First-principles data

BEEF-vdW gives ferric selenite in P6_3/m, no. 176 a mean atomic volume of 15.5 Å^3/atom. As measured, it has a volume of 14.04 Å³/atom (293 K, diffraction).
DFT-r2SCAN predicts that RbCuZrSe3 in Cmcm, no. 63 has a mean atomic volume of 25.6 Å^3/atom.
HSE06+D3 predicts that CsBa2SnS4Cl in P2_1/c, no. 14 has a mean atomic volume of 29.7 Å^3/atom. Experimentally, it has a volume of 30.44 Å³/atom (153 K, diffraction).
DFT-HSE06 predicts that DyNiSb in F-43m has a mean atomic volume of 20.9 Å^3/atom. Measurements on DyNiSb (F-43m) find a volume of 20.92 Å³/atom (diffraction).
r2SCAN+D3 gives K3NaSn3Se8 in P4/nbm a mean atomic volume of 30.0 Å^3/atom.
LAK predicts that olivine-type cadmium orthogermanate has a mean atomic volume of 14.2 Å^3/atom. When it is measured, the volume is 13.54 Å³/atom (diffraction).
BLYP predicts that orthoferrosilite (ferrous metasilicate) has a mean atomic volume of 12.7 Å^3/atom. Experiment gives it a volume of 10.94 Å³/atom (diffraction).
r2SCAN+rVV10 gives K3Cr2P3S12 in P2_1/c, no. 14 a mean atomic volume of 25.7 Å^3/atom. When K3Cr2P3S12 (P21/c) is measured, the volume is 25.68 Å³/atom (diffraction).